DFT results

TiPbSr₂O₆ (P4/mmm) by WC (remark: doubtful: it includes the strain energy of another functional's geometry) => formation enthalpy -2.41 eV per atom
AlCr₂B₂ (Cmmm) by SCAN => density of states within about 0.2 eV of the Fermi energy 0.532 states/eV per atom
ferrous chloride (C2/m), +1.5% uniaxial deformation along [010] by rev-vdW-DF2 (remark: not the ground state; doubtful) => density of states within about 0.4 eV of the Fermi energy 0.947 states/eV per atom
La2YTaO7 (Cmmm) by SevenNet-0+D3(BJ) (machine-learned potential) => incompressibility 137 GPa
ordered Mg₀.₂₅Zn₀.₇₅O (Amm2), uniaxially strained by -3% along [010], zero transverse strain by GGA-PBE => calculated energy band gap 1.33 eV; vs experimental value: Mg0.25Zn0.75O (alloy, wurtzite, P63mc): band gap 3.8 eV (film, 300 K, optical absorption)
In2SbBi (P4mm) by PBE+D3(BJ) => density of states within about 0.2 eV of the Fermi energy 0.274 states/eV per atom, avg. Fermi velocity vF 6.511 10⁵ m/s
V₂Ti₄CN (P3̄m1), in the Ti₄Al₂CN lattice by r²SCAN => calculated energy band gap 0.00 eV
InGaAl4As6 (P3m1) by PET-OMat-S (machine-learned potential) (remark: without LO-TO splitting) => ω_max(Γ) 369 1/cm
tin(IV) bromide (P2₁/c), [010], [001] shear strain component = +2.25% by LDA (remark: doubtful) => direction-averaged hole mass mh (harmonic mean) 1.325 m0
GeHf₂C₂Sn (P3m1) by LAK (remark: doubtful: it includes the strain energy of another functional's geometry) => formation enthalpy 0.14 eV per atom
ZnScInO₄ (R3m), uniaxially strained by +2% along [112̄0], zero transverse strain by LDA => average nearest-neighbor distance 2.018 Å, shortest Sc nearest-neighbour distance 1.963 Å, longest Sc–X distance (X = first-shell neighbor) 2.117 Å
Zn4S3Se (P3m1), +2% uniaxial strain along [11-20], other dimensions held by GGA-PBEsol => average nearest-neighbor distance 2.343 Å, shortest Zn nearest-neighbour distance 2.322 Å, longest Zn–X distance (X = first-shell neighbor) 2.455 Å
Fe₂Ru₂Cs₂O₇ (P1̄) by r²SCAN => max. atomic spin moment ms 3.710 μB
cubic niobium nitride, in the ZrN lattice by r2SCAN+rVV10 => density of states within about 0.2 eV of the Fermi energy 0.537 states/eV per atom, avg. Fermi velocity vF 7.470 10⁵ m/s
PbZrO3 (P4mm) by HSEsol => calculated energy band gap 3.08 eV
HfTi6C2N5 (R3m) by GGA-PBEsol => density of states within about 0.4 eV of the Fermi energy 0.328 states/eV per atom
magnesium germanium nitride (P3m1) by PET-MAD-S 1.6 (machine-learned potential) => softest optical mode frequency at q = 0 (negative if unstable) 172.1 1/cm
HfZr₂O₆ (P3̄m1), pressurized to 5 GPa by GGA-PBE => lattice parameter a 3.589 Å, c-axis length 8.792 Å, ρ 7.736 g/cm3, average nearest-neighbor distance 2.194 Å, shortest O nearest-neighbour distance 2.188 Å, longest O–X distance (X = first-shell neighbor) 2.205 Å
Co3Ag (P-6m2) by PET-OMat-S (machine-learned potential) => GH 55.63 GPa, Hill-averaged Young's modulus 148.6 GPa, elastic constant C11 252.4 GPa, elastic constant C12 133.7 GPa, elastic constant C13 87.05 GPa, elastic constant C33 244.2 GPa
MnMgSe₂ (P4̄m2) by GGA-PBE => electron effective mass m* 1.38 m0
ordered CdS₀.₅Te₀.₅ (P3m1) by Stillinger-Weber (force field) => cell volume per atom 29.1 Å³ per atom
NiPdSi₄ (R3̄m) by MACE-MPA-0 (machine-learned potential) (remark: doubtful: it relaxed to a cell whose proportions differ from the given one's by over 8%) => cell volume per atom 14.9 Å³ per atom
hcp manganese by GGA-PBEsol => cell volume per atom 10.3 Å³ per atom; vs experimental value: Mn (I-43m): volume 12.21 Å³/atom (298 K, diffraction)
vanadium monoxide (I4/mmm) by GGA-PBE => lattice parameter a 3.034 Å, c-axis length 4.271 Å, ρ 5.652 g/cm3, average nearest-neighbor distance 2.136 Å, shortest V nearest-neighbour distance 2.136 Å, longest V–X distance (X = first-shell neighbor) 2.146 Å; vs experimental value: VO (cubic, defect NaCl type, Fm-3m): density 5.76 g/cm³